First-principles data

At the HSE06+D3(BJ) level, 2H β-gallium selenide shows a calculated largest eigenvalue gap in the neighborhood of the Fermi level of 1.907 eV and a calculated HOMO-LUMO energy gap ΔE_HL of 1.907 eV. Experiment gives it a band gap of 2.09 eV (hexagonal).
According to DFT-PBEsol, cubic SrCaGe [F4̄3m] has a calculated largest eigenvalue gap in the neighborhood of the Fermi level of 0.386 eV and a calculated HOMO-LUMO energy gap ΔE_HL of 0.386 eV.
According to CAM-B3LYP, tetragonal GaAl₄N₂P₃ [I4̄m2] has a calculated largest eigenvalue gap in the neighborhood of the Fermi level of 3.420 eV and a calculated HOMO-LUMO energy gap ΔE_HL of 3.420 eV.
At the DFT-PBEsol level, rhombohedral Ga₅Al₃As₈ [R3m] shows a calculated largest eigenvalue gap in the neighborhood of the Fermi level of 0.707 eV and a calculated HOMO-LUMO energy gap ΔE_HL of 0.707 eV.
According to DFT-HSE06, a Te_S center in trigonal RbCrS₂O₈ [P3̄] (sublattice concentration 1/6) has a calculated largest eigenvalue gap in the neighborhood of the Fermi level of 4.319 eV, a calculated HOMO-LUMO energy gap ΔE_HL of 4.319 eV, a total spin magnetic moment of the cell of 9 μB and a maximum local spin moment of 2.578 μB.
According to HSE06+SOC, orthorhombic BaLaNO [Pca2₁] has a calculated largest eigenvalue gap in the neighborhood of the Fermi level of 2.066 eV and a calculated HOMO-LUMO energy gap ΔE_HL of 2.066 eV.
According to HISS, a neutral v_Pt center (next to 2 S and 4 Se) in a sheet of Pt₂SSe₃ (supercell of 24 atoms) has a calculated largest eigenvalue gap in the neighborhood of the Fermi level of 1.391 eV and a calculated HOMO-LUMO energy gap ΔE_HL of 1.391 eV.
According to HISS, Cu substituting for Ag in Ag2HgGeSe3Te [Cm] (1 in 8) has a calculated largest eigenvalue gap in the neighborhood of the Fermi level of 0.693 eV and a calculated HOMO-LUMO energy gap ΔE_HL of 0.693 eV.
At the RS-DDH level, MgCd2S3 [Cm] shows a calculated largest eigenvalue gap in the neighborhood of the Fermi level of 3.273 eV and a calculated HOMO-LUMO energy gap ΔE_HL of 3.273 eV.
According to DD-RSH-CAM, a neutral v_Pt center in monoclinic TiPtS₂Se₂ [Pm] (supercell of 24 atoms) has a calculated largest eigenvalue gap in the neighborhood of the Fermi level of 0.976 eV and a calculated HOMO-LUMO energy gap ΔE_HL of 0.976 eV.
At the DD-RSH-CAM level, a neutral v_Be center in rhombohedral Cs₄BeP₂ [R3̄m] (supercell of 28 atoms) (remark: doubtful) shows a calculated largest eigenvalue gap in the neighborhood of the Fermi level of 1.363 eV.
According to HSE06+D3(BJ), a Pb_Ge center in orthorhombic copper germanate (sublattice concentration 1/8) (remark: not the ground state) has a calculated largest eigenvalue gap in the neighborhood of the Fermi level of 2.212 eV, a calculated HOMO-LUMO energy gap ΔE_HL of 2.212 eV, a total spin magnetic moment of the cell of 8 μB and a maximum local spin moment of 0.777 μB. When undoped CuGeO3 (Pmma) is measured, the optical gap is 3.5 eV (roughly, at an unstated temperature, from the absorption edge).
At the DFT-HSE06 level, an Al_Cr center in 2H-chromium disulfide (sublattice concentration 1/8) (remark: doubtful) shows a calculated largest eigenvalue gap in the neighborhood of the Fermi level of 0.335 eV, a calculated HOMO-LUMO energy gap ΔE_HL of 0.335 eV, a total spin magnetic moment of the cell of 3 μB and a maximum local spin moment of 2.556 μB.
At the DFT-HSE06 level, a Bi_Sb center in double perovskite Ba₂ScSbO₆ (sublattice concentration 1/4) shows a calculated largest eigenvalue gap in the neighborhood of the Fermi level of 3.476 eV and a calculated HOMO-LUMO energy gap ΔE_HL of 3.476 eV. When undoped Ba2ScSbO6 (Fm-3m) is measured, the band gap is 4.2 eV (powder, diffuse reflectance).
At the ωB97X level, an As_Ga center in cubic gallium antimonide (sublattice concentration 1/16) shows a calculated largest eigenvalue gap in the neighborhood of the Fermi level of 3.585 eV and a calculated HOMO-LUMO energy gap ΔE_HL of 3.585 eV. Measurements on undoped GaSb (sphalerite, F-43m) find a band gap of 0.7 eV.
At the DD-RSH-CAM level, a Ga_Al center in monoclinic K₂Al₂O₃F₂ [C2/m] (25% Ga-doped) shows a calculated largest eigenvalue gap in the neighborhood of the Fermi level of 8.848 eV and a calculated HOMO-LUMO energy gap ΔE_HL of 8.848 eV.
According to DFT-HSE06, a F_O center (site 6 of 6) in monoclinic Sr₂H₃B₅O₁₁ [C2] (sublattice concentration 1/22) has a calculated largest eigenvalue gap in the neighborhood of the Fermi level of 5.025 eV, a calculated HOMO-LUMO energy gap ΔE_HL of 0.900 eV and a total spin magnetic moment of the cell of 1 μB.
At the DFT-r2SCAN level, monoclinic Li₂YBiTe₄ [P2/m] shows a calculated largest eigenvalue gap in the neighborhood of the Fermi level of 1.622 eV and a calculated HOMO-LUMO energy gap ΔE_HL of 1.622 eV.
At the r2SCAN+D4 level, tetragonal Cs₂TeCl₄Br₂ [I4/mmm] shows a calculated largest eigenvalue gap in the neighborhood of the Fermi level of 2.415 eV and a calculated HOMO-LUMO energy gap ΔE_HL of 2.415 eV.
At the DD-RSH-CAM level, a S_Se center (next to 6 Ge) in monoclinic Sn₂Ge₅Se₂Te₅ [Cm] (sublattice concentration 1/6) shows a calculated largest eigenvalue gap in the neighborhood of the Fermi level of 0.578 eV and a calculated HOMO-LUMO energy gap ΔE_HL of 0.578 eV.
At the r2SCAN0 level, monoclinic InGa₃As₂Sb₂ [C2] shows a calculated largest eigenvalue gap in the neighborhood of the Fermi level of 1.690 eV and a calculated HOMO-LUMO energy gap ΔE_HL of 1.690 eV.
At the revPBE0 level, a Fe_Cu center in orthorhombic AgCu₂PS₄ [Pmn2₁] (sublattice concentration 1/8) shows a calculated largest eigenvalue gap in the neighborhood of the Fermi level of 2.446 eV, a calculated HOMO-LUMO energy gap ΔE_HL of 2.446 eV, a total spin magnetic moment of the cell of 3 μB and a maximum local spin moment of 2.803 μB.
At the DD-r2SCANH level, trigonal Sn₅S₉Se [P3m1] shows a calculated largest eigenvalue gap in the neighborhood of the Fermi level of 1.859 eV and a calculated HOMO-LUMO energy gap ΔE_HL of 1.859 eV.
According to DD-r2SCANH, Te substituting for At (site 1 of 2) in LaFAt2 [R3m] (1 in 14) has a calculated largest eigenvalue gap in the neighborhood of the Fermi level of 2.013 eV and a total spin magnetic moment of the cell of 1 μB.
According to DFT (LDA), La3MnGaS7 [P63] (remark: not the ground state) has a calculated largest eigenvalue gap in the neighborhood of the Fermi level of 0.544 eV and a calculated HOMO-LUMO energy gap ΔE_HL of 0.544 eV.
According to r2SCANh, a neutral v_Se center (site 3 of 4) in orthorhombic Pb₅Sn₂Se₇ [Immm] (supercell of 28 atoms) has a calculated largest eigenvalue gap in the neighborhood of the Fermi level of 0.328 eV and a calculated HOMO-LUMO energy gap ΔE_HL of 0.328 eV.
According to mBEEF, monoclinic La₃AgO₆ [P2/m] has a calculated largest eigenvalue gap in the neighborhood of the Fermi level of 2.156 eV and a calculated HOMO-LUMO energy gap ΔE_HL of 1.539 eV.
According to DD-r2SCANH, a Ga_Ti center in rhombohedral magnesium hexafluorotitanate [R3̄] (sublattice concentration 1/4) (remark: doubtful: the run may have ended in a false, metastable or unconverged electronic or spin state) has a calculated largest eigenvalue gap in the neighborhood of the Fermi level of 8.176 eV and a calculated HOMO-LUMO energy gap ΔE_HL of 0.000 eV.
According to DD-r2SCANH, Cs2BaSn2S4 [C2/m] has a calculated largest eigenvalue gap in the neighborhood of the Fermi level of 1.900 eV and a calculated HOMO-LUMO energy gap ΔE_HL of 1.900 eV.
According to MS1, chalcopyrite zinc tin phosphide has a calculated largest eigenvalue gap in the neighborhood of the Fermi level of 1.259 eV and a calculated HOMO-LUMO energy gap ΔE_HL of 1.259 eV. As measured, it has a band gap of 1.66 eV (chalcopyrite, at Γ).
At the DFT-HSE06 level, a neutral v_As center (site 2 of 4) in tetragonal In₆GaAs₇ [I4̄m2] (supercell of 28 atoms) shows a calculated largest eigenvalue gap in the neighborhood of the Fermi level of 0.292 eV and a calculated HOMO-LUMO energy gap ΔE_HL of 0.000 eV.
At the r2SCANh level, tetragonal CsAlTe₂ [I4/mcm] shows a calculated largest eigenvalue gap in the neighborhood of the Fermi level of 2.871 eV and a calculated HOMO-LUMO energy gap ΔE_HL of 2.871 eV.